DFT results

Q: What does PET-OMAD-S (machine-learned potential) give for the (11-20) surface plane of cesium lead thallium chloride (CsPbTlCl6) [P312] (3.6 Å film)?
A: The specific surface energy is 0.12 J/m².

Q: What does AM05 give for the (010) surface plane of CdCu2GeSSe3 [Cm] (4.0 Å film)?
A: The ionization potential is 5.34 eV.

Task: estimate the LDA result for a neutral As vacancy (V_{As}) (site 3 of 3) in ordered In0.8Ga0.2As0.6Sb0.4 [Cm] (30-atom cell, from the pure elements) (remark: doubtful: it includes the strain energy of another functional's geometry).
Answer: ΔEf 2.54 eV

Task: estimate the GGA-PBEsol result for the neutral Cu interstitial (Cu_{i}) in Ni2MgAsO6 [R3] (40-atom cell, from the pure elements).
Answer: ΔEf 2.49 eV

Q: What does PBEsol+DMFT give for Mn substituting for Rh (Mn_{Rh}) in Fe-Rh-Pt compound Fe5RhPt2 [I4/mmm] (1 in 4)?
A: The highest long-lived on-site d-electron moment in the paramagnetic (PM) phase is 3.183 Bohr magnetons and the maximum short-time (τ = 0) d-shell moment is 3.457 Bohr magnetons.

Q: What does HSE give for a neutral native S interstitial (S_{i}) in Pb7STe6 [C2/m] (42-atom cell, from the pure elements) (remark: doubtful: it includes the strain energy of another functional's geometry)?
A: The ΔEf is 0.96 eV.

Task: estimate the GGA-PBEsol result for the (100) surface of Ta3WMo2 [Cmmm] (9.2 Å film) (remark: doubtful).
Answer: electronic density of states near the Fermi level (within about 0.2 eV) 0.881 states/eV per atom

Task: estimate the r²SCAN result for Ni substituting for Fe in Fe3Ge [Pm-3m] (1 in 24).
Answer: substitution energy E_sub 0.05 eV

Q: What does r²SCAN give for a neutral native Pd interstitial (Pd_{i}) in palladium zirconium molybdenum selenide (PdZrMoSe6) [Cm] (27-atom cell)?
A: The electronic density of states near the Fermi level (within about 0.4 eV) is 0.320 states/eV per atom.

Task: estimate the GGA-PBEsol result for the (110) surface plane of Sr-Ca-Au compound SrCa2Au3 [P4/mmm] (5.1 Å film).
Answer: workfunction 2.54 eV

Q: What does HISS give for Cd substituting for Zn (Cd_{Zn}) in Cu-Zn compound Cu6Zn [R-3] (1 in 4)?
A: The electronic density of states near the Fermi level (within about 0.4 eV) is 0.219 states/eV per atom.

Task: estimate the HSE result for the (11-20) surface of In2Al2NP3 [P3m1] (9.6 Å film).
Answer: computed energy gap 1.56 eV

Q: What does GGA-PBEsol give for ordered Hg0.25Zn0.75Te [Pmm2]?
A: The direction-averaged hole mass mh (harmonic mean) is 0.136 m_e, the arithmetic mean of the Voigt and Reuss shear moduli is 21.25 GPa, the Young's modulus (Voigt–Reuss–Hill average) is 55.62 GPa, the νH is 0.309, the longitudinal wave velocity of the polycrystalline aggregate is 3.458 km s⁻¹ and the transverse elastic wave velocity in the polycrystal is 1.819 km s⁻¹.

Task: estimate the GGA-PBEsol result for ordered Hf0.5Ti1.5Sn [Amm2].
Answer: electronic density of states near the Fermi level (within about 0.4 eV) 0.894 states/eV per atom and enthalpy of mixing ΔH_mix from the P63/mmc end members Ti2Sn and Hf2Sn 60.91 meV per atom

Q: What does r2SCAN+rVV10 give for the (100) surface plane of Ti-Co-In compound Ti2CoIn [C2/m] (12.3 Å film)?
A: The workfunction is 3.04 eV.

Q: What does HSE give for YNbO4 (yttrium niobate) [P2/c]?
A: The computed direct gap Eg,dir is 5.315 eV.
As measured, YNbO4 (monoclinic fergusonite, C2/c) has a band gap of 4.56 eV (powder, 300 K, diffuse reflectance).